ε-dititanium nitride / hybrid DFT (HSE06) / mean atomic volume: 12.1 Å³/atom [lab value: volume = 12.37 Å³/atom (diffraction)]
HfIrSb [P-42m] / DFT (r2SCAN) / mean atomic volume: 21.4 Å³/atom
Ba<sub>2</sub>SrTlO [P4/mmm] / DFT (r2SCAN) / mean atomic volume: 31.5 Å³/atom
Ba2AgIn2O6 [C2/m] / SevenNet-l3i5 (machine-learned potential) / mean atomic volume: 21.1 Å³/atom
HfSSe [C2/m], at 3 GPa / PET-OMat-S+D3(BJ) (machine-learned potential) / mean atomic volume: 21.5 Å³/atom
Hf<sub>4</sub>BC<sub>3</sub> [Pm-3m] / SevenNet-0 (machine-learned potential) / mean atomic volume: 13.0 Å³/atom
CuAs<sub>2</sub>O<sub>6</sub> [P-1], uniaxial strain ε = -1.6% along [010] / r²SCAN+D3(BJ) / mean atomic volume: 13.3 Å³/atom
SC16 GaAs [Pa-3], -1.5% uniaxial strain along [111] / DFT (r2SCAN) / mean atomic volume: 20.9 Å³/atom [lab value: unstrained GaAs (F-43m): volume = 22.59 Å³/atom (diffraction)]
Sc<sub>5</sub>HfAu<sub>4</sub> [P4/mmm] / r²SCAN+rVV10 / mean atomic volume: 19.9 Å³/atom
CoCu [R-3m], at 10 GPa / EAM (force field) / mean atomic volume: 10.8 Å³/atom
Ti<sub>2</sub>RuNiAs<sub>2</sub> [I-42d] / hybrid DFT (HSE06) / mean atomic volume: 15.6 Å³/atom
CaGe<sub>2</sub>P<sub>2</sub> [R-3m], ε<sub>biax</sub> = -1.6% in the (0001) plane / DFT (PBEsol) / mean atomic volume: 19.7 Å³/atom